1. MoFe2Pt3 (space group No. 123), biaxial ε∥ = -2.4%, (001) plane: r2SCAN meta-GGA net magnetic moment μ 1.19 μ_B/atom
2. RbTiBr3 (space group No. 194), biaxial ε∥ = -1.6%, (11-20) plane: OFR2 (remark: doubtful: the k-mesh, or the interpolation on it, may be too coarse) maximum spin magnetic moment on a single atom 1.071 Bohr magnetons
3. α-BeO: DSH calculated electronic band gap 11.48 eV [measured: band gap = 10.6 eV (wurtzite)]
4. CrOF2 (space group C2/c): DFT (PBEsol) average volume per atom 11.1 A^3/atom
5. A15 Nb3Ge, biaxial ε∥ = -1.5%, (111) plane: r2SCAN meta-GGA (remark: doubtful: the cells may differ in a second way, such as a distortion that only some of them made, so their differences needn't come from the stated change) smallest first-neighbour distance of germanium 2.861 angstrom, longest Ge–X distance (X = first-shell neighbor) 2.869 angstrom, (111) out-of-plane strain 1.841 %
6. rhombohedral Bi2Te3 (space group R-3m), +2.4% uniaxial strain along [0001], other dimensions held: DFT-LDA elastic strain energy 2.753 meV/atom, uniaxial stress σ (positive in tension) 1.029 GPa
7. Li3AuS2 (space group No. 155): SG4 electron band mass 0.62 m0
8. TiRu4In (space group No. 216): DFT (PBEsol) calculated electronic band gap 0.00 eV
9. Nb6GaSn (space group No. 200): N12 ΔEf -0.26 eV/atom
10. TiRh (space group No. 123), +3% strain along [001], no Poisson relaxation: rSCAN (remark: doubtful: the average over energy may be far from the value at the Fermi level itself, and can even change the other way) D(E) averaged from about 0.2 eV below to about 0.2 eV above EF 1.188 states/eV per atom
11. KAg2PS4 (space group No. 121): DFT (PBEsol) (remark: without LO-TO splitting) ω_max(Γ) 515 cm-1
12. B1 InAs, cell parameters taken from InP: DFT (PBEsol) D(E) averaged from about 0.2 eV below to about 0.2 eV above EF 0.484 states/eV per atom, Fermi-surface average of vF 9.220 10⁵ m/s, GH 39.68 GPa, isotropic Young's modulus in the Voigt–Reuss–Hill (VRH) scheme 107.0 GPa, C11 248.7 GPa, C12 52.40 GPa [measured: unstrained InAs (F-43m): shear modulus = 29.5 GPa (isotropic average of measured elastic constants), Young's modulus = 74 GPa]
13. Ba6CdAu (space group No. 139): r²SCAN+rVV10 ΔEf -0.26 eV/atom
14. ScHfIrCo (space group No. 216): HSE06 hybrid DFT D(E) averaged from about 0.2 eV below to about 0.2 eV above EF 0.213 states/eV per atom, spin polarisation near the Fermi level 64.48 %, maximum spin magnetic moment on a single atom 1.667 Bohr magnetons
15. SnGeTe3 (space group No. 162): optB88-vdW D(E) averaged from about 0.2 eV below to about 0.2 eV above EF 0.448 states/eV per atom
16. HfTiBr6 (space group No. 225): SevenNet-l3i5 (machine-learned potential) (remark: not the ground state) ΔEf -1.26 eV/atom
17. MgPd6Ga (space group No. 123): r2SCAN meta-GGA D(E) averaged from about 0.2 eV below to about 0.2 eV above EF 0.934 states/eV per atom
18. Ta9Cu (space group No. 65): PET-OMat-S (machine-learned potential) average volume per atom 17.7 A^3/atom
19. rocksalt YSe, +1.6% uniaxial deformation along [001]: SevenNet-l3i5 (machine-learned potential) elastic strain energy 3.054 meV/atom, uniaxial stress σ (positive in tension) 2.466 GPa
20. HfCuGeSi (space group No. 129): WC D(E) averaged from about 0.2 eV below to about 0.2 eV above EF 0.389 states/eV per atom
21. RuPt2AgRh4 (space group No. 166): GAM (remark: doubtful: it includes the strain energy of another functional's geometry) ΔEf 0.28 eV/atom
22. Na2PdO3 (space group No. 12): DFT (PBEsol) bulk modulus B0 102 GPa
23. Y4Au3Zn (space group P4/mmm), -1% biaxial strain in the (001) plane: HSE06 hybrid DFT D(E) averaged from about 0.2 eV below to about 0.2 eV above EF 0.463 states/eV per atom, elastic strain energy 2.260 meV/atom, avg. in-plane stress (+ = tension) -1.468 GPa
24. TaSn2SSe5 (space group No. 156), biaxial ε∥ = -1.5%, (0001) plane: DFT-LDA D(E) averaged from about 0.2 eV below to about 0.2 eV above EF 0.267 states/eV per atom